DFT results

compound; space group; system; theory; remark; result; measured
trigonal HfMoN2; P-3m1, no. 164; -; SevenNet-l3i5 (machine-learned potential); -; bulk modulus 349 GPa; -
orthorhombic Nb3MoN4; Pmm2, no. 25; -; PBEsol; -; volume 10.4 Å³/atom; -
hexagonal Tl3I2Br; P-6m2, no. 187; -; GLLB-SC; -; hole mass (harmonic mean over directions) 0.437 m_e; -
KMnH3; Pm-3m; spins alternating (001) planes; PBEsol; -; magnetic moment 0.00 μB/atom; -
cubic ordered Sn0.5Si0.5O2; F-43m, no. 216; under an applied pressure of 1 GPa; PBEsol; -; theoretical smallest direct gap 3.071 eV; -
4H-SiC; -; +1.6% isotropic strain within the (0001) plane; RPBE; -; volume 11.0 Å³/atom; unstrained SiC (R3m): volume 10.35 Å³/atom (diffraction)
BaCaLaAsO6; F-43m; -; MACE-MPA-0 (machine-learned potential); -; formation energy -2.59 eV/atom; -
2H-WSe2; -; +1% (0001) biaxial strain, out-of-plane dimension fixed; GFN1-xTB (tight binding); -; "hole mass (harmonic mean over directions) 0.729 m_e; energy relative to the unstrained cell 2.406 meV/atom; mean in-plane stress, positive in tension 1.989 GPa"; WSe2 (monolayer, P63/mmc): hole mass 0.45 m_e (monolayer, temperature dependence of Shubnikov-de Haas oscillation amplitude)
trigonal Zn3SSeTe; P3m1, no. 156; -; PBE; -; "lattice constant a 4.097 Å; lattice constant c 10.04 Å; density 4.947 g/cm³; mean distance to the nearest neighbour 2.456 Å"; -
beta-quartz GeO2; P6222; -; PBE; -; volume 16.9 Å³/atom; GeO2 (P42/mnm): volume 9.23 Å³/atom (diffraction)
orthorhombic MgZn2SeTe2; Imm2, no. 44; -2.4% isotropic strain within the (001) plane; PBEsol; -; "longest distance from Te to its first shell of neighbours 2.746 Å; strain normal to the (001) plane 2.875 %"; -
TiNbCo4; F-43m; -1.5% biaxial strain in the (001) plane; SevenNet-l3i5 (machine-learned potential); -; volume 12.4 Å³/atom; -
tetragonal PbAl2SnO6; I-42m, no. 121; -; mBJ; -; theoretical band gap 1.28 eV; -
rhombohedral GeSb2Te4; R-3m, no. 166; +1.5% isotropic strain within the (10-10) plane; PBE; -; "energy relative to the unstrained cell 2.831 meV/atom; mean in-plane stress, positive in tension 1.018 GPa"; -
ordered Hf0.75Ti0.25Se2; -; two-dimensional crystal, uniaxial strain of +1% in the sheet plane, transverse to the shortest primitive vector; PBE; -; "mean distance to the nearest neighbour 2.639 Å; height between the outermost atoms 3.182 Å; shortest distance from Hf to its first shell of neighbours 2.684 Å; longest distance from Hf to its first shell of neighbours 2.694 Å; transverse strain in the plane -0.190 %"; -
CdZnS2; P63mc; -; Stillinger-Weber (force field); -; volume 22.2 Å³/atom; -
trigonal AgCuSn; P3m1, no. 156; cell parameters taken from AgCuAl; LDA; doubtful; mean Fermi velocity 10.67 10⁵ m/s; -
cubic Sr2HfSnO6; Fm-3m, no. 225; -; PBE; -; volume 14.1 Å³/atom; -
orthorhombic Pt5NiGe3Si; Amm2, no. 38; -; MACE-MPA-0 (machine-learned potential); -; "shear modulus (Hill average) 53.67 GPa; Young's modulus (Hill average) 145.6 GPa; Poisson's ratio (Hill average) 0.356; longitudinal speed of sound in a polycrystal 4.210 km/s; transverse speed of sound in a polycrystal 1.989 km/s; elastic Debye temperature 266.3 K"; -
orthorhombic TiTa2Si6; C222, no. 21; +1.6% [100] uniaxial strain; PBEsol; -; volume 14.3 Å³/atom; -
orthorhombic Al2SiO5; Cmcm, no. 63; -; r2SCAN; -; theoretical band gap 6.59 eV; Al2SiO5 (Pnma): band gap 9.1 eV (single crystal, XPS valence edge plus core-level electron energy loss onset)
cubic K3W4O12; Im-3m, no. 229; under an applied pressure of 8 GPa; MACE-MPA-0 (machine-learned potential); -; volume 12.8 Å³/atom; -
TaSbCl; P3m1; -; PBE+D3(BJ); -; volume 21.4 Å³/atom; -
orthorhombic MnFeNi2; Pmm2, no. 25; -1.2% [100] uniaxial strain; PBEsol; -; volume 10.5 Å³/atom; -